formula & space group & case & method & remark & result & experiment \\
\hline
Ba₂AgAuP₂ & No. 187 & - & GGA-PBEsol & doubtful: it includes the strain energy of another functional's geometry & E_f -0.83 eV per atom & - \\
In₃P₂As & No. 21 & - & PET-MAD-S 1.6 (machine-learned potential) & - & lowest optical phonon frequency at Γ (imaginary shown as negative) 57.33 cm^-1 & - \\
CdZnO2 & P-4m2 & +1.5% uniaxial strain along [100], other dimensions held & GGA-PBEsol & - & average nearest-neighbor distance 2.046 Å; minimum first-shell distance around Cd 2.198 Å; first-shell Cd bond distance (max.) 2.200 Å & - \\
hcp gold & - & (112̄0) biaxial strain, ε = -1.6% & r²SCAN & - & DOS near EF (about ±0.2 eV) 0.300 states/eV per atom; mean Fermi velocity ⟨vF⟩ 12.89 10⁵ m/s & - \\
rock-salt MgSe & Fm-3m & - & LDA & - & reciprocal of the direction-averaged inverse hole effective mass 0.573 m0 & - \\
MgCd2Te3 & P3m1 & - & r²SCAN+D4 & - & cell volume per atom 34.3 Å³/atom & - \\
Ni₃Zn₃Ge₂ & No. 6 & (001) biaxial strain, ε = +0.5% & PET-OMat-S (machine-learned potential) & - & total energy per atom referenced to zero strain 0.317 meV atom⁻¹; average in-plane stress (tensile positive) 0.785 GPa & - \\
Hf₄CrN₅ & No. 87 & (001) biaxial strain, ε = -2% & GGA-PBEsol & doubtful & total energy per atom referenced to zero strain 20.42 meV atom⁻¹ & - \\
Sn5ZnO6 & P4mm & - & r²SCAN+D3(BJ) & - & computed smallest direct gap 1.484 eV & - \\
ordered Mg₀.₁₂₅Zn₀.₁₂₅Hg₀.₇₅Se₀.₁₂₅S₀.₁₂₅Te₀.₇₅ & No. 160 & +1.5% biaxial (0001) strain at constant perpendicular cell length & PET-OMat-S+D3(BJ) (machine-learned potential) & - & total energy per atom referenced to zero strain 3.908 meV atom⁻¹; average in-plane stress (tensile positive) 1.272 GPa & - \\
rock-salt cesium chloride & - & +1% [110] uniaxial strain & GGA-PBEsol & - & lowest optical phonon frequency at Γ (imaginary shown as negative) 95.58 cm^-1; orientationally averaged electronic relative permittivity εr,∞ 2.501 & unstrained CsCl (CsCl type, Pm-3m): electronic permittivity 2.6 (infrared reflectivity oscillator fit) \\
BaTeSe & No. 69 & - & GGA-PBEsol & - & first-shell Te bond distance (max.) 2.758 Å & - \\
SrNi₂As₂ & No. 129 & - & r²SCAN & - & DOS near EF (about ±0.2 eV) 0.624 states/eV per atom & - \\
Ag₂ZnSiH₈ & No. 156 & - & PET-MAD-S 1.6 (machine-learned potential) & - & lowest optical phonon frequency at Γ (imaginary shown as negative) -1039 cm^-1 & - \\
Co₃TlN & No. 221 & ↑↓↑↓ spin stacking of (111) planes & GGA-PBEsol & - & computed Eg 0.00 eV & - \\
RbYTe2 & P63/mmc & - & GGA-PBEsol & - & lowest optical phonon frequency at Γ (imaginary shown as negative) 29.76 cm^-1 & - \\
ordered InHf₀.₅Zr₀.₅Si & No. 164 & - & GGA-PBEsol & - & DOS near EF (about ±0.2 eV) 0.751 states/eV per atom & - \\
Co2B & I4/mcm & +3% biaxial strain in the (001) plane & LDA & - & unit cell dimension a 5.016 Å; c-axis lattice parameter 3.986 Å; density 8.522 g cm⁻³; average nearest-neighbor distance 2.082 Å; minimum first-shell distance around Co 2.127 Å; first-shell Co bond distance (max.) 2.658 Å & unstrained Co2B (I4/mcm): a = 5.014, c = 4.219 Å (Guinier powder XRD), density 8100 kg/m³, or 8.1 g/cm³ \\
Pb₂AlTaO₆ & No. 123 & - & r²SCAN & - & reciprocal of the direction-averaged inverse hole effective mass 0.503 m0; Hill shear modulus 118.0 GPa; VRH Young's modulus 295.5 GPa; second-order elastic constant C11 377.2 GPa; second-order elastic constant C12 116.3 GPa & - \\
tungsten disilicide & No. 191 & - & rSCAN & doubtful: it includes the strain energy of another functional's geometry & energy difference ΔE with respect to the P6222 phase 681.2 meV atom⁻¹ & - \\
Sr₂HfSnO₆ & No. 87 & - & GGA-PBE & doubtful: it includes the strain energy of another functional's geometry & E_f -2.76 eV per atom & - \\
wurtzite Si₀.₅Ge₀.₅ & No. 186 & - & HSE03+SOC & - & computed Eg 0.76 eV & Si0.5Ge0.5 (alloy, amorphous): optical gap 1.43 eV (film, hydrogenated a-Si,Ge:H, about 50 at.% Ge, magnetron sputtered, Tauc plot) \\
MoSSe & - & 2D sheet, uniaxial ΔL/L0 = +0.8% along the in-plane direction orthogonal to a shortest lattice vector & GGA-PBE & doubtful & reciprocal of the direction-averaged inverse hole effective mass 4.157 m0 & - \\
LiCoMnO₄ & No. 74 & - & PBE+U & - & unit cell dimension a 5.745 Å; b-axis length 5.794 Å; c-axis lattice parameter 8.089 Å & - \\
Ge3Si3N8 & Cc & +3% biaxial strain in the (001) plane, other dimensions held & GGA-PBEsol & - & computed Eg 2.45 eV & - \\
CdPbSe2 & P4mm & at 1 GPa & r²SCAN+rVV10 & - & volume change -3.382 % & - \\
ZnHgSSe & R3m & +1% uniaxial strain along [11-20] & HSE06@PBE & - & computed Eg 1.19 eV & - \\
MgAuBi & No. 129 & - & GGA-PBEsol & - & DOS near EF (about ±0.2 eV) 0.243 states/eV per atom & - \\
YRe2SiC & Cmcm & -2% biaxial strain in the (001) plane & GGA-PBE & - & first-shell Re bond distance (max.) 1.925 Å; lattice strain perpendicular to the (001) planes 1.890 % & - \\
ordered MoGe₀.₅Si₁.₅ & No. 38 & +0.8% [100] uniaxial strain & r²SCAN & - & DOS near EF (about ±0.2 eV) 0.072 states/eV per atom; total energy per atom referenced to zero strain 1.127 meV atom⁻¹; σ_uniaxial (tensile > 0) 3.328 GPa & - \\
Mg₂ZrSiO₆ & No. 146 & - & HSE & - & computed Eg 6.44 eV & - \\
ordered Si₀.₅Sn₀.₅ & No. 119 & - & WC & - & DOS near EF (about ±0.2 eV) 0.400 states/eV per atom; mean Fermi velocity ⟨vF⟩ 12.51 10⁵ m/s & - \\